First-principles data

NiAl2 in P-62m | AM05 | formation energy from the elements -0.44 eV/atom
NiPdP in P-62m | r²SCAN+rVV10 | formation energy from the elements -0.30 eV/atom
CrAuSe4 in P2/m | GAM | formation energy from the elements -0.09 eV/atom
Cd4HgSe2Te3 in Imm2 | HSE06 | formation energy from the elements -0.59 eV/atom
Mg4BiSbN6 in Cm | PET-OMat-S+D3(BJ) (machine-learned potential) | formation energy from the elements -0.37 eV/atom
Pd2AuSn2 in P3m1 | WC (remark: doubtful: it includes the strain energy of another functional's geometry) | formation energy from the elements -0.42 eV/atom
LaBiSc2O6 in Imm2 | SCAN (remark: doubtful: it includes the strain energy of another functional's geometry) | formation energy from the elements -3.22 eV/atom
Na2TeCl4I2 in I4/m | HSE06 (remark: doubtful: it includes the strain energy of another functional's geometry) | formation energy from the elements -1.01 eV/atom
Au2In2PdSb in R3m | r²SCAN+SOC (remark: doubtful: it includes the strain energy of another functional's geometry) | formation energy from the elements -0.19 eV/atom
PbSn5S6 in C2/m | PBEsol | formation energy from the elements -0.49 eV/atom
Ni2InSb in P-6m2 | TM | formation energy from the elements -0.23 eV/atom
MgAs2 in I4122 | AM05 (remark: doubtful: it includes the strain energy of another functional's geometry) | formation energy from the elements -0.29 eV/atom
PdInSb in P4/nmm | rSCAN | formation energy from the elements -0.35 eV/atom
Ga2Al3As5 in Imm2 | r²SCAN+rVV10 (remark: doubtful: it includes the strain energy of another functional's geometry) | formation energy from the elements -0.54 eV/atom
D019 trititanium aluminide | LDA | formation energy from the elements -0.30 eV/atom [expt.: formation enthalpy = -96 kJ/mol, or -0.25 eV/atom]
WMoRh2 in P4/mmm | PET-OMat-S (machine-learned potential) | formation energy from the elements -0.17 eV/atom
YTaAs in I4/mmm | HSE06 | formation energy from the elements -0.98 eV/atom
Mg2CdTi3Ru3Ir3 in Imm2 | AM05 | formation energy from the elements -0.39 eV/atom
Ga3AlN2As2 in Pmm2 | PBEsol | formation energy from the elements -0.25 eV/atom
FePtP in P4/nmm | HSE06 | formation energy from the elements -0.07 eV/atom
In4GeBi2S in I-42m | PBEsol | formation energy from the elements -0.03 eV/atom
TiCo2ZnGe2 in P-3m1 | vdW-DF2 | formation energy from the elements -0.08 eV/atom
ZrVSi in P4/nmm | RPA@r²SCAN | formation energy from the elements -0.77 eV/atom
Ta5NbN10 in Amm2 | PET-OMat-S (machine-learned potential) | formation energy from the elements -1.06 eV/atom
Cd2Pb2PSb3 in C2 | PET-OMat-S (machine-learned potential) | formation energy from the elements 0.08 eV/atom
TiCd2Sn in P4/mmm | PBEsol | formation energy from the elements -0.12 eV/atom
Ga2In5As2Sb5 in R3m | vdW-DF3-opt2 (remark: doubtful: it includes the strain energy of another functional's geometry) | formation energy from the elements -0.10 eV/atom
Al5N3O3 in Pmm2 | SOGGA | formation energy from the elements -2.04 eV/atom
SbScF6 in R-3 | PBEsol | formation energy from the elements -3.08 eV/atom
Cs2PbF6 in P-3m1 | r2SCAN | formation energy from the elements -2.66 eV/atom
TaNiGa in P-6m2 | HSE06 (remark: doubtful: it includes the strain energy of another functional's geometry) | formation energy from the elements -0.32 eV/atom
Lu2YAlO6 in R-3 | LDA | formation energy from the elements -3.71 eV/atom